GeSi₂N₄ [Pm] / HSE06 hybrid DFT / computed largest energy gap near the Fermi level: 5.300 eV / computed E_gap (HOMO-LUMO): 5.300 eV
V2C [P-3m1], (10-10) surface, 5.0 Å film / GGA-PBEsol / mean nearest-neighbour distance: 1.959 Å / slab thickness d between the centres of the outermost atoms: 3.587 Å / shortest nearest-neighbor distance: 1.933 Å
MoSiC₂ (112̄0) surface [R3m], 6.2 Å slab / GGA-PBE / surface energy per unit area: 1.84 J/m2
SnPb5O8 [P42212] / GGA-PBE / m_e*: 0.34 mₑ
antiperovskite Ca₃SnO / SevenNet-0 (machine-learned potential) / polycrystalline longitudinal sound velocity: 5.026 km/s / polycrystalline transverse sound velocity: 2.861 km/s / Debye temperature from elastic constants: 334.4 K
ZnCdSn₂O₆ [R3] / MS2 / m_e*: 0.18 mₑ
tin disulfide (001) surface [Fd3̄m], 7.9 Å slab / HSE06@PBE / conduction band minimum below the vacuum level: 4.68 eV; vs experiment: SnS2 (2H polytype, hexagonal layered, P-3m1): electron affinity = 4.16 eV (single crystal, (001) face, 300 K, IPES and XPS secondary electron cut-off)
Ga₃Al₂P₃As₂ [Cm] / GGA-PBE / computed largest energy gap near the Fermi level: 1.506 eV / computed E_gap (HOMO-LUMO): 1.506 eV
SnSi3 [C2/m], (100) surface, 9.9 Å film, hydrogen-capped / LAK / conduction band minimum below the vacuum level: 3.37 eV
PtPdSi₂ (010) surface [Pmc2₁], 18.3 Å slab / GGA-PBE / mean nearest-neighbour distance: 2.425 Å / slab thickness d between the centres of the outermost atoms: 17.00 Å / shortest nearest-neighbor distance: 2.382 Å
Ge2STe [Cm], (010) surface, 16.1 Å film / HSE06 hybrid DFT / computed E_g (direct): 1.330 eV
silica [P1], B on the Si site (site 1 of 4), on 1 of 8 sublattice sites / r2SCAN meta-GGA / total magnetization of the cell: 1 μB / largest atomic spin magnetic moment: 0.298 μB
Sn3C2Ge [P3m1], (11-20) surface, 3.8 Å film / GGA-PBE / computed E_g (direct): 0.728 eV
Cu₂InGaO₄ [P6̄m2], neutral Cu-on-In antisite defect, 48-atom cell, chemical potentials of the pure elements / MACE-MPA-0 (machine-learned potential) / ΔE_f: 2.36 eV
CoIrCl₆ [C2], 2D sheet, 1-layer-thick film / HSE06 hybrid DFT / computed E_g (direct): 2.589 eV
SiCO₄ [P2₁], Ga on the C site, on 1 of 4 sublattice sites / GGA-PBEsol / total magnetization of the cell: 1 μB / largest atomic spin magnetic moment: 0.223 μB
Al₄InGaSe₆, 2D sheet / PBE+D3(BJ) (remark: doubtful) / conduction band minimum below the vacuum level: 3.57 eV
HfTa2Ge2Si4, (001) film, about 13 Å thick (on the ordered crystal's own axes), with Ga for the outermost Si / DFT-LDA / computed electronic band gap: 0.00 eV
MoSSe [Pm], Sb on the Se site (site 2 of 4), on 1 of 8 sublattice sites / PBE+D3(BJ) / substitution energy E_sub: 1.88 eV
LaB₂C₂ [P4/mbm], P on the C site, 25% P doping / PBE+D3(BJ) / average DOS within approximately ±0.4 eV of the Fermi level: 0.229 states/eV per atom
rock-salt titanium nitride / r2SCAN meta-GGA (remark: doubtful: it includes the strain energy of another functional's geometry) / enthalpy of formation: -1.96 eV/atom; vs experiment: formation enthalpy = -336.07 kJ/mol (298 K)
Mg₂ZnO₃ (001) surface [Immm], 9.1 Å slab / WC / valence band maximum below the vacuum level: 4.21 eV
diniobium carbide (112̄0) surface [P3̄m1], 4.7 Å slab / GGA-PBEsol (remark: doubtful: it includes the strain energy of another functional's geometry) / surface energy per unit area: 3.27 J/m2
NaLiH4N2 [Fdd2] / GGA-PBEsol / atomic volume: 9.1 Å³ per atom
Ge3Si3N8 [P-6], neutral N vacancy (next to 3 Si), 28-atom cell / GGA-PBE / computed largest energy gap near the Fermi level: 1.993 eV / computed E_gap (HOMO-LUMO): 0.000 eV
fluorite-type cobalt disilicide (111) surface [Fm3̄m], 15.4 Å slab / SevenNet-0 (machine-learned potential) / surface energy per unit area: 0.86 J/m2
CuBi (101̄0) surface [P6₃/mmc], 11.3 Å slab / GGA-PBEsol / electron work function: 4.06 eV
TiNiSi [F4̄3m] / GGA-PBE / computed electronic band gap: 0.73 eV
HfZr₂Ti₃H₆ [Pm] / revPBE (remark: doubtful: it includes the strain energy of another functional's geometry) / energy relative to the composition-weighted average of ZrTiH₂ and HfTiH₂ in their Pm forms: 1.098 meV atom⁻¹
dimanganese arsenide, (100)-oriented slab, roughly 7 angstroms thick / PW91 / average DOS within approximately ±0.2 eV of the Fermi level: 0.714 states/eV per atom / spin polarisation of the electronic states near the Fermi level: -0.68 % / largest atomic spin magnetic moment: 2.902 μB
In5Al3N8 [Cm], neutral N vacancy (site 6 of 8), 32-atom cell, from the pure elements / GGA-PBEsol / ΔE_f: 3.09 eV
tungsten disulfide, 2D sheet, +1.2% in-plane biaxial strain / GGA-PBEsol / unit-cell edge length a: 3.183 Å / vertical height h between the lowest and highest atoms: 3.111 Å